First-principles data

[BEEF-vdW] bixbyite diindium trioxide: V/N = 13.8 A^3/atom; vs observed: volume = 12.94 Å³/atom (diffraction)
[r2SCANh] monoclinic potassium hexafluoroyttrate: V/N = 18.4 A^3/atom
[PBE+D3] Ba2ZrS4 [I4/mmm]: V/N = 27.3 A^3/atom
[RPBE] B2 NiGa [Pm-3m]: V/N = 12.8 A^3/atom; vs observed: volume = 12.09 Å³/atom (diffraction)
[r2SCAN+rVV10] orthorhombic ScSI [Pmmn]: V/N = 29.5 A^3/atom
[r2SCAN] CrB-type yttrium monosilicide: V/N = 21.7 A^3/atom
[HSE06+D3] spinel ZnCr₂Se₄ (remark: D3 may have made this false): V/N = 20.0 A^3/atom
[vdW-DF2] K2ReH9 [P-62m]: V/N = 12.4 A^3/atom; vs observed: volume = 12.23 Å³/atom (diffraction)
[r2SCAN+D3] zincblende indium monoarsenide [F-43m]: V/N = 28.1 A^3/atom; vs observed: volume = 27.79 Å³/atom (diffraction)
[MS2] B2 HfCo [Pm-3m]: V/N = 15.5 A^3/atom; vs observed: volume = 15.84 Å³/atom (diffraction)
[r2SCAN] orthorhombic NaB₁₅ [Imma]: V/N = 7.9 A^3/atom; vs observed: volume = 7.92 Å³/atom (diffraction)
[r2SCAN+D3] beta-sodium disulphide: V/N = 21.3 A^3/atom; vs observed: Na2S2 (R-3m): volume = 26.23 Å³/atom (diffraction)
[B3LYP] tetragonal Zr₂Ag [I4/mmm]: V/N = 22.1 A^3/atom; vs observed: volume = 21.08 Å³/atom (diffraction)
[r2SCAN+D3] SmBiW2O9 [Pnma]: V/N = 14.0 A^3/atom; vs observed: volume = 14.09 Å³/atom (293 K, diffraction)
[LDA] geikielite (MgTiO3) [R-3]: V/N = 9.9 A^3/atom; vs observed: volume = 10.25 Å³/atom (diffraction)
[revPBE] benitoite (BaTiSi₃O₉): V/N = 14.1 A^3/atom; vs observed: volume = 13.31 Å³/atom (diffraction)
[rev-vdW-DF2] orthorhombic PrNi [Cmcm]: V/N = 21.9 A^3/atom; vs observed: volume = 22.06 Å³/atom (diffraction)
[r2SCAN] orthorhombic NbNi₃ [Pmmn]: V/N = 12.1 A^3/atom; vs observed: volume = 12.32 Å³/atom (diffraction)
[MS2] millerite (nickel sulphide) [R3m]: V/N = 14.2 A^3/atom; vs observed: volume = 14.02 Å³/atom (diffraction)
[PBEsol] orthorhombic Ba₃Ho₂P₄S₁₆ [Pbcn]: V/N = 24.0 A^3/atom; vs observed: volume = 24.58 Å³/atom (293 K, diffraction)
[B3LYP] cubic palladium monohydride (PdH) [Fm-3m]: V/N = 9.1 A^3/atom; vs observed: volume = 8.52 Å³/atom (diffraction)
[B3LYP] mullite-type BiMn₂O₅: V/N = 12.0 A^3/atom; vs observed: volume = 11.59 Å³/atom (diffraction)
[AM05] B2 LaMg: V/N = 30.2 A^3/atom; vs observed: volume = 31.05 Å³/atom (diffraction)
[rVV10] zincblende gallium mononitride: V/N = 12.0 A^3/atom; vs observed: GaN (P63mc): volume = 11.52 Å³/atom (diffraction)
[HSEsol] mullite-type Bi₂Ga₄O₉: V/N = 12.7 A^3/atom; vs observed: volume = 12.65 Å³/atom (293 K, diffraction)
[HSE06+D3] 1T-NiTe2 [P-3m1] (remark: D3 may have made this false): V/N = 21.1 A^3/atom; vs observed: volume = 22.94 Å³/atom (diffraction)
[r2SCAN+D4] orthorhombic molybdenum boron carbide (Mo₂BC) [Cmcm]: V/N = 10.2 A^3/atom
[optB86b-vdW] trigonal manganous iodide (MnI₂) [P-3m1]: V/N = 32.8 A^3/atom
[r2SCAN+rVV10] demicheleite-(Cl) (bismuth thiochloride) [Pnma]: V/N = 25.7 A^3/atom; vs observed: volume = 25.79 Å³/atom (diffraction)
[HSE06] monoclinic PbCu₂O₂ [C2/c]: V/N = 15.5 A^3/atom; vs observed: volume = 15.08 Å³/atom (diffraction)
[PBE+D3] body-centered cubic trisilver phosphate: V/N = 13.7 A^3/atom; vs observed: volume = 13.68 Å³/atom (diffraction)
[MS2] filled skutterudite CeOs₄P₁₂: V/N = 15.3 A^3/atom